Computed values

Ni₅Co₃Si₈ (#6) by GFN1-xTB (tight binding) (remark: without LO-TO splitting) → highest zone-center phonon frequency 393 cm-1
ZnHgCdSe₃ (#156) by DFT-PBE (remark: without LO-TO splitting) → highest zone-center phonon frequency 204 cm-1
MoW₂Si₆ (#21) by DFT-PBE (remark: without LO-TO splitting) → highest zone-center phonon frequency 411 cm-1
rock-salt TiN (Fm-3m) by rev-vdW-DF2 (remark: without LO-TO splitting) → highest zone-center phonon frequency 525 cm-1
anatase TiO2 (I41/amd), -1.2% uniaxial strain along [001] by GFN1-xTB (tight binding) (remark: without LO-TO splitting) → highest zone-center phonon frequency 532 cm-1; vs measured: unstrained TiO2 (anatase, I41/amd): highest zone-centre phonon = 639 cm⁻¹ (powder, Raman)
ScGe₂NbO₆ (#38) by MACE-MPA-0 (machine-learned potential) (remark: without LO-TO splitting) → highest zone-center phonon frequency 705 cm-1
rock-salt TiC (#225), pressurized to 9 GPa by GFN1-xTB (tight binding) (remark: without LO-TO splitting) → highest zone-center phonon frequency 415 cm-1
Sc₂YN₃ (#164) by DFT-PBE (remark: without LO-TO splitting) → highest zone-center phonon frequency 600 cm-1
AsSbSeTe2, sheet, +3% biaxial strain in its plane by DFT-PBE (remark: without LO-TO splitting) → highest zone-center phonon frequency 186 cm-1
C (R-3m), -3% biaxial strain in the (0001) plane, other dimensions held by rev-vdW-DF2 (remark: without LO-TO splitting) → highest zone-center phonon frequency 1745 cm-1; vs measured: unstrained C (diamond, Fd-3m): highest zone-centre phonon = 1332 cm⁻¹ (single crystal, Raman)
VInNAs (#156) by PET-OMat-S (machine-learned potential) (remark: without LO-TO splitting) → highest zone-center phonon frequency 532 cm-1
Pb₂SSe (#129) by rVV10 (remark: without LO-TO splitting) → highest zone-center phonon frequency 180 cm-1
In₂SeS, nanosheet by DFT-r2SCAN (remark: without LO-TO splitting) → highest zone-center phonon frequency 274 cm-1
D022 Al₃Ti, under uniaxial strain of -0.8% in the [110] direction by DFT-PBE (remark: without LO-TO splitting) → highest zone-center phonon frequency 353 cm-1
Ti₂Hf₂N₃ (#160) by MACE-MPA-0 (machine-learned potential) (remark: without LO-TO splitting) → highest zone-center phonon frequency 548 cm-1
AlB2-type HfB₂ by vdW-DF-cx (remark: without LO-TO splitting) → highest zone-center phonon frequency 818 cm-1
BaMgTe4 (P21/c) by DFT-PBEsol (remark: doubtful; without LO-TO splitting) → highest zone-center phonon frequency 193 cm-1
GaNi2Al (Fm-3m) by DFT-PBE (remark: without LO-TO splitting) → highest zone-center phonon frequency 293 cm-1
CdTe, under uniaxial strain of -1% in the [001] direction by DFT-PBE (remark: without LO-TO splitting) → highest zone-center phonon frequency 146 cm-1; vs measured: unstrained CdTe (F-43m): highest zone-centre phonon = 141 cm⁻¹ (Raman scattering)
BaC2 (I4/mmm), on the lattice of SrC2 by DFT-PBEsol (remark: without LO-TO splitting) → highest zone-center phonon frequency 1913 cm-1
CaZrO2S (P4/mmm) by DFT-PBEsol (remark: without LO-TO splitting) → highest zone-center phonon frequency 526 cm-1
InAsS2 (P-6m2) by DFT-PBEsol (remark: without LO-TO splitting) → highest zone-center phonon frequency 321 cm-1
ZrGa12 (Fm-3m) by PET-OMat-S (machine-learned potential) (remark: without LO-TO splitting) → highest zone-center phonon frequency 291 cm-1
SrMg2PAs (P4mm) by PET-OMAD-S (machine-learned potential) (remark: without LO-TO splitting) → highest zone-center phonon frequency 387 cm-1
Bi₂Mg₂Ca (#164), under uniaxial strain of +3% in the [0001] direction by DFT (LDA) (remark: without LO-TO splitting) → highest zone-center phonon frequency 236 cm-1
YSc₅N₆ (#12) by DFT-PBEsol (remark: without LO-TO splitting) → highest zone-center phonon frequency 651 cm-1
ZnCdS₂ (#160), in the CdZnSe₂ lattice by DFT-PBE (remark: without LO-TO splitting) → highest zone-center phonon frequency 253 cm-1
GeSSe, sheet, -3% biaxial strain in its plane by MACE-MPA-0 (machine-learned potential) (remark: without LO-TO splitting) → highest zone-center phonon frequency 325 cm-1
MgZn (#123) by WC (remark: without LO-TO splitting) → highest zone-center phonon frequency 231 cm-1
delafossite InCuO₂ (#166), (112̄0) in-plane biaxial strain of +2.25%, no out-of-plane cell relaxation by DFT-PBE (remark: without LO-TO splitting) → highest zone-center phonon frequency 565 cm-1; vs measured: unstrained InCuO2 (3-layer polytype, R-3m): highest zone-centre phonon = 678 cm⁻¹ (powder, Raman)
InGaPSb (#25), (001) plane strained biaxially by +2% by DFT-PBE (remark: without LO-TO splitting) → highest zone-center phonon frequency 278 cm-1
ZnPbSe₂ (#186) by PET-MAD-S 1.6 (machine-learned potential) (remark: without LO-TO splitting) → highest zone-center phonon frequency 209 cm-1